Simulation summary

Task: estimate the DFT-r2SCAN result for NdS2 (neodymium disulfide) [P4/nmm].
Answer: mean atomic volume 21.7 Å3/atom
Measurements on it find a volume of 21.65 Å³/atom (diffraction).

Q: What does DFT-r2SCAN give for MgAg2Cd [Fm-3m]?
A: The mean Bader charge on magnesium atoms is 1.57 e, the mean Bader charge on silver atoms is -0.79 e and the mean Bader charge on cadmium atoms is 0.01 e.

Q: What does DFT-r2SCAN give for Ba5In2Zn [Pbam]?
A: The average Bader volume of Ba is 35.4 Å³, the average Bader volume of Zn is 44.8 Å³ and the average Bader volume of In is 55.9 Å³.

Q: What does DFT-r2SCAN give for As2Eu2O8Sr [R-3m]?
A: The formation enthalpy is -2.48 eV/atom.